V2AlC MAX phase (space group P63/mmc) / HSE06 (remark: doubtful: it includes the strain energy of another functional's geometry) / formation enthalpy -0.64 eV atom⁻¹ [measured: formation enthalpy = -188.3 kJ/mol (298 K, from measured equilibrium temperature)]
CaPtP (space group I41md) / optB88-vdW / volume per atom 19.8 Å³ per atom
GeSn2Se2Te (space group #156) / rev-vdW-DF2 / directionally averaged hole effective mass (harmonic mean) 0.224 m0
CrIr5 (space group #65) / HSE06 / calculated band gap Eg 0.00 eV